First-principles data

DFT (PBEsol) gives TiSiC2 (P-4m2, no. 115) a bulk modulus K of 192 GPa. DFT (PBEsol) predicts that β-Li3N (P63/mmc) has a bulk modulus K of 69 GPa. DFT (PBE) predicts that B2 ScAg (Pm-3m, no. 221) has a bulk modulus K of 81 GPa. PET-OMAD-S (machine-learned potential) predicts that La3ScP4 (Pm-3m, no. 221) has a bulk modulus K of 63 GPa. DFT (PBEsol) predicts that SrCu2Se2 (I4/mmm, no. 139) has a bulk modulus K of 69 GPa. PBE+D3(BJ) predicts that Sr3MgO4 (Pm-3m, no. 221) has a bulk modulus K of 98 GPa. Measurements on Au (fcc, Fm-3m) find a bulk modulus of 180 GPa. r2SCAN meta-GGA gives 4H-Au (P63/mmc) a bulk modulus K of 153 GPa. PET-OMAD-S (machine-learned potential) gives NaTiS2 (R-3m) a bulk modulus K of 64 GPa. DFT (PBEsol) gives ordered Sc0.5Al0.5N (P4/nmm, no. 129) ((001) plane strained biaxially by +2.4%) a bulk modulus K of 192 GPa. DFT (PBE) gives HfSiC2 (P3m1, no. 156) a bulk modulus K of 163 GPa. DFT (PBEsol) gives Na2HgO2 (I4/mmm, no. 139) a bulk modulus K of 47 GPa. PET-OMat-S (machine-learned potential) gives TiMoN (I41md, no. 109) a bulk modulus K of 203 GPa. DFT (PBEsol) predicts that Cr3Sn (Pm-3n, no. 223) has a bulk modulus K of 218 GPa. In experiments on Mg (P63/mmc), the bulk modulus is 34.6 GPa (single crystal, from single-crystal elastic constants). DFT (PBEsol) predicts that hcp Mg (P63/mmc) has a bulk modulus K of 38 GPa. DFT (PBEsol) gives NbRuPtCu (P4mm) a bulk modulus K of 245 GPa. PET-OMAD-S (machine-learned potential) gives Sc2AlC2 (I4/mmm, no. 139) a bulk modulus K of 127 GPa. In experiments on TiAl (γ, P4/mmm), the bulk modulus is 110 GPa (298 K). DFT (PBEsol) predicts that TiAl (P2/m, no. 10) has a bulk modulus K of 118 GPa. PET-OMAD-S (machine-learned potential) gives MgHgSe2 (R3m) a bulk modulus K of 47 GPa. PET-OMAD-S (machine-learned potential) predicts that half-Heusler LiZnAs (F-43m, no. 216) has a bulk modulus K of 58 GPa. When CuAlO2 (R-3m) is measured, the bulk modulus is 200 GPa (high-pressure X-ray diffraction). PET-OMat-S (machine-learned potential) predicts that 3R-CuAlO2 has a bulk modulus K of 166 GPa. r2SCAN meta-GGA predicts that HfZrCSi (P4/mmm) has a bulk modulus K of 157 GPa. DFT (PBEsol) predicts that cadmium dolomite (Cd0.5Mg0.5CO3) has a bulk modulus K of 109 GPa. PET-OMat-S (machine-learned potential) gives GaAl2P2Sb (P3m1, no. 156) a bulk modulus K of 65 GPa. PET-OMAD-S (machine-learned potential) predicts that LaScP2 (P4/mmm) has a bulk modulus K of 76 GPa. DFT (PBEsol) predicts that ordered AlAs0.75Sb0.25 (P3m1, no. 156) has a bulk modulus K of 66 GPa. DFT (PBEsol) predicts that LiPN2 (I-42d) has a bulk modulus K of 138 GPa. DFT (PBEsol) gives CaPd2Si2 (I4/mmm, no. 139) a bulk modulus K of 118 GPa. DFT (PBEsol) predicts that D022 NbAl3 has a bulk modulus K of 134 GPa. PET-OMAD-S (machine-learned potential) predicts that ordered Cs0.5Rb0.5I (P4/mmm, no. 123) has a bulk modulus K of 10 GPa. DFT (PBEsol) gives NiCuIn (I4mm) a bulk modulus K of 141 GPa. PET-OMAD-S (machine-learned potential) gives WC-type MoC (under 2.5 GPa) a bulk modulus K of 334 GPa. PET-OMAD-S (machine-learned potential) predicts that ScPd2Sn (Fm-3m, no. 225) (fixed YPd2Sn cell) has a bulk modulus K of 84 GPa.